At the PET-MAD-S 1.6 (machine-learned potential) level, ordered Si₀.₅Ge₀.₅ (R3m, #160) (+1% biaxial strain parallel to (0001)) (remark: without LO-TO splitting) shows a highest phonon wavenumber at q = 0 (without LO–TO splitting) of 452 cm^-1. When Si0.5Ge0.5 (diamond-type random alloy, Fd-3m) is measured, the highest zone-centre phonon is 490 cm⁻¹ (film, 300 K, Raman scattering). At the PET-OMat-S (machine-learned potential) level, AlGaNP (Pmm2, #25) (remark: without LO-TO splitting) shows a highest phonon wavenumber at q = 0 (without LO–TO splitting) of 547 cm^-1. At the DFT (r2SCAN) level, AgLiO₄S (P6₃, #173) (remark: doubtful: it includes the strain energy of another functional's geometry) shows a ΔEf of -1.51 eV atom⁻¹. At the DFT (r2SCAN) level, BaGeNi₂Pb (I4mm, #107) shows a DOS within ~0.2 eV of EF of 0.628 states/eV per atom.